Calculated properties

At the AK13 level, monoclinic CaSi$_{2}$O$_{5}$ [C2/c, monoclinic] (in the unit cell of CaGe$_{2}$O$_{5}$) (remark: doubtful) shows a direction-averaged hole mass m$_{h}$ (harmonic mean) of 3.280 mₑ.

At the PBEsol level, orthorhombic ordered Zr$_{0.5}$Ti$_{0.5}$TaN$_{2}$ [Pmm2, orthorhombic] shows a DOS within ~0.2 eV of E$_{F}$ of 0.357 states/eV per atom.

At the PBEsol level, monoclinic Ga$_{2}$Al$_{6}$N$_{6}$AsP [Cm, monoclinic] (+1% strain applied along the [100] axis) shows an E(ε) − E(0) of 0.972 meV atom⁻¹ and a uniaxial stress (+ tensile, − compressive) of 2.486 GPa.

According to PBEsol, LiNO₃ [R3̄c] ([11̄00] axis strained uniaxially by +1.5%) has a cell parameter a of 4.737 Å, a lattice constant c of 14.85 Å, a crystal density of 2.403 g cm⁻³, a mean nearest-neighbor separation of 1.433 Å, a shortest N–neighbor distance in the first coordination shell of 1.261 Å and a d$_{max}$ from N to its first coordination shell of 1.261 Å. In experiments on unstrained LiNO3 (R-3c), the density is 2.38 g/cm³ (298 K). In experiments on unstrained LiNO3 (calcite type (NaNO3 structure), hexagonal cell, R-3c), a = 4.692, c = 15.206 Å (293 K).

According to vdW-DF-cx, Hf5S6Te4 [P3m1] has a DOS within ~0.4 eV of E$_{F}$ of 0.258 states/eV per atom.

At the BEEF-vdW level, rhombohedral Sr$_{2}$SBr$_{2}$ [R-3m, rhombohedral] shows a CBM effective mass of 0.84 mₑ.

According to WC, cubic CaTiF$_{6}$ [Fm-3m, cubic] ((001) biaxial strain, ε = +2%) (remark: doubtful) has a direction-averaged hole mass m$_{h}$ (harmonic mean) of 5.234 mₑ.

According to evGW@r2SCAN, orthorhombic ZnSnAsP [I2$_{1}$2$_{1}$2$_{1}$, orthorhombic] (ε = +3.6% along [100], all other strain components zero) has a calculated E$_{g}$ (direct) of 0.895 eV.

According to r2SCAN, Pb4CdS3Se2 [I4mm] has a mean atomic volume of 26.7 Å3/atom.

At the PBEsol level, monoclinic Mn$_{2}$Au$_{4}$Ni$_{3}$ [C2/m, monoclinic] shows a formation enthalpy of 0.01 eV atom⁻¹.

According to HSE06+D3, monoclinic C$_{4}$H$_{8}$CuN$_{2}$O$_{4}$ [P2$_{1}$/c, monoclinic] (at 2 GPa) has a mean atomic volume of 7.7 Å3/atom. Measurements on C4H8CuN2O4 (P21/c) at ambient pressure find a volume of 8.43 Å³/atom (298 K, diffraction).

According to LDA, trigonal InTe$_{2}$ [P-3m1, trigonal] (+1% biaxial strain in (10-10), no Poisson relaxation) has a DOS within ~0.2 eV of E$_{F}$ of 0.545 states/eV per atom, an average Fermi velocity of 8.013 10⁵ m/s, an E(ε) − E(0) of 2.255 meV atom⁻¹ and an avg. in-plane stress (+ = tension) of 1.206 GPa.

At the LDA level, triclinic ordered Sr$_{2}$Cu$_{2}$Te$_{0.5}$S$_{0.5}$Se$_{2}$ [P-1, triclinic] (remark: doubtful: it includes the strain energy of another functional's geometry) shows a formation enthalpy of -1.10 eV atom⁻¹.

According to PBEsol, monoclinic V$_{9}$Nb$_{2}$ [C2/m, monoclinic] (at 9 GPa) has a DOS within ~0.4 eV of E$_{F}$ of 1.492 states/eV per atom.

According to GLLB-SC, rhombohedral K$_{4}$HgP$_{2}$ [R-3m, rhombohedral] ((11-20) biaxial strain, ε = +1%) has a CBM effective mass of 0.38 mₑ.

According to PBEsol, hexagonal K$_{3}$Bi [P6$_{3}$/mmc, hexagonal] (at 4 GPa) has a calculated E$_{g}$ (direct) of 0.407 eV.

According to revTPSS, tetragonal Ta$_{2}$Ir [I4/mmm, tetragonal] has a DOS within ~0.2 eV of E$_{F}$ of 0.941 states/eV per atom and an average Fermi velocity of 3.796 10⁵ m/s.

According to optB88-vdW, hexagonal TiFePb [P6$_{3}$/mmc, hexagonal] (remark: not the ground state; doubtful) has a largest on-site spin moment of 1.460 μB.

According to HSE06, Ti2Mn2Ni2GaAl [P-4m2] has a calculated bandgap of 0.35 eV.

According to r2SCAN+D3(BJ), monoclinic CuSnO$_{2}$ [C2/m, monoclinic] ((010) biaxial strain, ε = -4.5%) has a d$_{max}$ from O to its first coordination shell of 1.922 Å and a lattice strain Δd/d$_{0}$ of the (010) planes of 1.119 %.

According to r2SCAN+D3(BJ), monoclinic C$_{6}$H$_{4}$ClNO [P2$_{1}$, monoclinic] ((100) biaxial strain, ε = +1%) has a cell parameter a of 7.152 Å, a unit cell dimension b of 3.774 Å, a lattice constant c of 11.51 Å, a crystal density of 1.549 g cm⁻³, a mean nearest-neighbor separation of 1.201 Å and a shortest N–neighbor distance in the first coordination shell of 1.220 Å.

At the SG4 level, cubic PuRh$_{3}$ [Pm-3m, cubic] shows a DOS within ~0.2 eV of E$_{F}$ of 4.133 states/eV per atom and an average Fermi velocity of 1.058 10⁵ m/s.

At the LAK level, VTiTaGe3 [Imm2] (at 15 GPa) shows a DOS within ~0.2 eV of E$_{F}$ of 0.630 states/eV per atom.

At the MS1 level, μ-Nb$_{6}$Fe$_{7}$ shows a DOS within ~0.4 eV of E$_{F}$ of 0.914 states/eV per atom, a spin polarisation of the electronic states near the Fermi level of -3.72 % and a largest on-site spin moment of 1.797 μB.

At the HSE06 level, monoclinic HfW$_{2}$N$_{3}$ [P2$_{1}$/m, monoclinic] shows a mean atomic volume of 10.5 Å3/atom.

At the HSE06 level, AgAlO2 [Pna21] (+1% biaxial strain in the (001) plane, other dimensions held) shows an absorption edge at α = 10 μm⁻¹ of 4.953 eV, a reflectance R at λ = 589 nm of 9.320 %, an index of refraction at 589 nm of 1.879, an Im(ñ) at 589 nm of 0.000, an index of refraction at 193 nm of 2.074 and an Im(ñ) at 193 nm of 0.517.

At the LAK level, trigonal Ce$_{2}$HfO$_{6}$ [P-3m1, trigonal] (-3% strain applied along the [0001] axis) shows a mean atomic volume of 12.7 Å3/atom.

According to r2SCAN, delafossite YCuO2 [R-3m] (+3% biaxial strain in the (0001) plane, other dimensions held) (remark: doubtful) has a CBM effective mass of 0.77 mₑ.

According to PET-OMat-S (machine-learned potential), tetragonal SrMg$_{2}$Ag$_{2}$ [I4/mmm, tetragonal] has a lowest zone-center optical phonon frequency (negative if imaginary) of 76.89 cm^-1.

At the HSE06 level, rhombohedral HgAsP [R3m, rhombohedral] (remark: doubtful: it relaxed to a cell whose proportions differ from the given one's by over 8%) shows a lowest zone-center optical phonon frequency (negative if imaginary) of 14.56 cm^-1.

According to SevenNet-l3i5 (machine-learned potential), orthorhombic Fe$_{3}$Ir$_{2}$PdNi$_{6}$ [Pmm2, orthorhombic] ((001) biaxial strain, ε = -1.2%) has an E(ε) − E(0) of 2.617 meV atom⁻¹ and an avg. in-plane stress (+ = tension) of -2.910 GPa.

According to TASK, orthorhombic CuCo$_{2}$Sn$_{2}$ [Pmma, orthorhombic] has a calculated bandgap of 0.00 eV.